Simulation summary

full-Heusler TiCo2Sn | LDA | density of states within about 0.4 eV of the Fermi level 0.732 states/eV per atom | spin polarisation near the Fermi level -2.79 % | largest spin moment on one atom 0.834 μB [measured: ordered moment 1.03 μB (for Co, Moment per Co)]
BaSrZrSnO6 (space group Pmmm), 1/1 superlattice | GGA-PBE | electron effective mass 0.40 m_e
Ag2Se (space group Fm-3m) | PBEsol+D3(BJ) | volume 19.9 Å³/atom [measured: Ag2Se (P212121): volume 19.80 Å³/atom (diffraction)]
MoTeSe (space group R3m) | PET-MAD-S 1.6+D3(BJ) (machine-learned potential) | formation energy -0.51 eV/atom